First-principles data

| formula | space group | system | functional | remark | result | experimental value |
|---|---|---|---|---|---|---|
| ScW(101) | P4/nmm | t_film = 11.8 Å | SG4 | - | mean density of states in a window of roughly ±0.2 eV centred on E_F 1.243 states/eV per atom | - |
| Ti2Sn | - | film with its surfaces parallel to the (10-10) planes, thickness: approx. 8 Å | PBEsol+SOC | - | mean density of states in a window of roughly ±0.2 eV centred on E_F 1.233 states/eV per atom | - |
| BaRh2GaAs(100) | I4mm | t_film = 8.4 Å | MVS | - | mean density of states in a window of roughly ±0.2 eV centred on E_F 0.516 states/eV per atom | - |
| Ni3CuSn3 | Cm | - | DFT (r2SCAN) | - | mean density of states in a window of roughly ±0.2 eV centred on E_F 0.506 states/eV per atom | - |
| ZrCu2Ga | P63/mmc | (10-10) surface, 7.2 Å film | DFT-PBEsol | - | mean density of states in a window of roughly ±0.2 eV centred on E_F 0.563 states/eV per atom | - |
| Ag8As(100) | I4/mmm | t_film = 17.3 Å | DFT (r2SCAN) | - | mean density of states in a window of roughly ±0.2 eV centred on E_F 0.312 states/eV per atom | - |
| MnFeAl4 | P4/mmm | - | TM | - | mean density of states in a window of roughly ±0.2 eV centred on E_F 0.250 states/eV per atom; spin polarization near E_F -82.89 %; highest spin magnetic moment among all atomic sites 1.122 μB | - |
| CoNiCu3 | - | film with its surfaces parallel to the (11-20) planes, ≈7 Å thick, Co → Ir substitution at the outermost Co sites | DFT (r2SCAN) | - | mean density of states in a window of roughly ±0.2 eV centred on E_F 0.623 states/eV per atom; spin polarization near E_F -38.97 %; highest spin magnetic moment among all atomic sites 1.977 μB | - |
| ZrCu2In | - | (110) film, about 9 Å thick, with Au for the outermost Cu | DFT (r2SCAN) | - | mean density of states in a window of roughly ±0.2 eV centred on E_F 0.556 states/eV per atom | - |
| Ag4Zn5 | - | film with its surfaces parallel to the (100) planes, slab thickness ca. 8 Å, Miller indices {110} in the underlying cubic lattice, Cu substitution at the outermost Ag positions | optPBE-vdW | - | mean density of states in a window of roughly ±0.2 eV centred on E_F 0.304 states/eV per atom | - |
| MnAgAl2 | P4/mmm | - | DFT-PBEsol | - | mean density of states in a window of roughly ±0.2 eV centred on E_F 0.487 states/eV per atom; mean Fermi speed 3.945 10⁵ m/s; spin polarization near E_F -29.52 %; Voigt–Reuss–Hill shear modulus 48.78 GPa; VRH Young's modulus 129.4 GPa; C11 256.5 GPa | - |
| Sr2Ni3(100) | Immm | t_film = 8.4 Å | DFT (LDA) | - | mean density of states in a window of roughly ±0.2 eV centred on E_F 1.180 states/eV per atom | - |
| Ca3RhSn3(110) | C2/m | t_film = 8.4 Å | DFT (r2SCAN) | - | mean density of states in a window of roughly ±0.2 eV centred on E_F 0.397 states/eV per atom | - |
| Mg2Rh3In | P4/mmm | - | DFT-PBEsol | - | mean density of states in a window of roughly ±0.2 eV centred on E_F 0.452 states/eV per atom; Voigt–Reuss–Hill shear modulus 71.26 GPa; VRH Young's modulus 183.1 GPa; C11 208.4 GPa; C12 108.9 GPa; C13 106.2 GPa | - |
| Hf2MnIn | P4/mmm | - | vdW-DF-cx | - | mean density of states in a window of roughly ±0.2 eV centred on E_F 0.380 states/eV per atom; mean Fermi speed 2.918 10⁵ m/s | - |
| Sc2IrAl | P4/mmm | (110) surface, 11.6 Å film | DFT (LDA) | - | mean density of states in a window of roughly ±0.2 eV centred on E_F 0.587 states/eV per atom | - |
| Ca4AuSnN2 | Amm2 | (010) surface, 7.0 Å film | r2SCAN+SOC | - | mean density of states in a window of roughly ±0.2 eV centred on E_F 0.370 states/eV per atom | - |
| Pt4Cu5Ge | P-1 | (100) surface, 8.5 Å film | DFT (r2SCAN) | - | mean density of states in a window of roughly ±0.2 eV centred on E_F 0.374 states/eV per atom | - |
| RuIr5(100) | Cmmm | t_film = 7.6 Å | DFT (r2SCAN) | - | mean density of states in a window of roughly ±0.2 eV centred on E_F 1.302 states/eV per atom | - |
| Mn2Co3Al(010) | Cmmm | t_film = 5.9 Å | DFT-PBEsol | - | mean density of states in a window of roughly ±0.2 eV centred on E_F 1.041 states/eV per atom; spin polarization near E_F 12.35 %; highest spin magnetic moment among all atomic sites 2.942 μB | - |
| TiAgIn | P63/mmc | - | DFT-PBEsol | - | mean density of states in a window of roughly ±0.2 eV centred on E_F 0.946 states/eV per atom; Voigt–Reuss–Hill shear modulus 49.57 GPa; VRH Young's modulus 129.6 GPa; C11 198.7 GPa; C12 100.8 GPa; C13 58.19 GPa | - |
| Y3Ru2Ni(110) | P4/mmm | t_film = 9.5 Å | vdW-DF2 | - | mean density of states in a window of roughly ±0.2 eV centred on E_F 0.853 states/eV per atom | - |
| Ti3Rh2Pt2(001) | C2/m | t_film = 12.6 Å | DFT-PBEsol | - | mean density of states in a window of roughly ±0.2 eV centred on E_F 0.834 states/eV per atom | - |
| CaSn2(11-20) | R-3m | t_film = 11.1 Å | DFT (LDA) | - | mean density of states in a window of roughly ±0.2 eV centred on E_F 0.690 states/eV per atom | - |
| TaNb6(100) | I4/mmm | t_film = 4.9 Å | DFT-PBEsol | - | mean density of states in a window of roughly ±0.2 eV centred on E_F 0.890 states/eV per atom | - |
| SrZn3 | R-3m | (11-20) surface, 8.6 Å film | hybrid DFT (HSE06) | - | mean density of states in a window of roughly ±0.2 eV centred on E_F 0.404 states/eV per atom | - |
| ZrCuGa | P-6m2 | - | r2SCAN+D3(BJ)-ATM | - | mean density of states in a window of roughly ±0.2 eV centred on E_F 0.282 states/eV per atom | - |
| AuCu3-type UPb3 | Pm-3m | - | DFT (r2SCAN) | not the ground state | mean density of states in a window of roughly ±0.2 eV centred on E_F 2.058 states/eV per atom; mean Fermi speed 1.629 10⁵ m/s; spin polarization near E_F 69.92 %; highest spin magnetic moment among all atomic sites 2.618 μB | ordered moment = 1.7 μB (polycrystal, for U, 4.2 K, powder neutron diffraction) |
| HfTi2Sb(001) | Cmcm | t_film = 3.9 Å | DFT-PBEsol | - | mean density of states in a window of roughly ±0.2 eV centred on E_F 1.786 states/eV per atom | - |
| Y3Ni2AuIn3 | P-62m | - | vdW-DF2 | - | mean density of states in a window of roughly ±0.2 eV centred on E_F 0.682 states/eV per atom | - |
| TiMn2S6 | C2/m | atomically thin sheet, 2 layers thick | rVV10 | - | mean density of states in a window of roughly ±0.2 eV centred on E_F 0.231 states/eV per atom; spin polarization near E_F -30.03 %; highest spin magnetic moment among all atomic sites 2.755 μB | - |
| Y2CuGa(110) | Fm-3m | t_film = 7.4 Å | DFT-PBEsol | - | mean density of states in a window of roughly ±0.2 eV centred on E_F 0.737 states/eV per atom | - |